Simulation summary

In the lab, unstrained Pd2Si (P-62m) shows a band gap of 0 eV (a metal, no gap). DFT (r2SCAN) gives palladium silicide (Pd2Si) (P-62m) (-1.2% uniaxial strain along [1-100]) a calculated energy band gap of 0.00 eV.
DFT-PBEsol gives gallium selenide (Ga6Se7) (P21/m) (at 2 GPa) a calculated energy band gap of 0.00 eV.
Measurements on NbC (Fm-3m) find a band gap of 0 eV (a metal, no gap). DFT-PBEsol gives niobium carbide (NbC) (R3m) a calculated energy band gap of 0.00 eV.
As measured, GeSe (Pnma) has a band gap of 1.2 eV (optical). GLLB-SC gives GeSe (Cmcm) (remark: doubtful) a calculated energy band gap of 0.85 eV.
Measurements on Mg0.5Zn0.5O (alloy) find a band gap of 4.5 eV (film). DFT (r2SCAN) gives MgZnO2 (P-6m2) (-1.5% biaxial strain in the (10-10) plane, other dimensions held) a calculated energy band gap of 1.84 eV.
As measured, SrBi2O6 (P-31m) has an optical gap of 1.93 eV (diffuse reflectance). HSE06@PBE gives SrBi2O6 (P-31m) a calculated energy band gap of 2.81 eV.
DFT-PBEsol gives Ge3HfO8 (Immm) (-0.75% uniaxial strain along [010]) a calculated energy band gap of 1.66 eV.
HSE06@PBE gives Li2TaNbO6 (C2) (+1% uniaxial strain along [010]) a calculated energy band gap of 5.76 eV.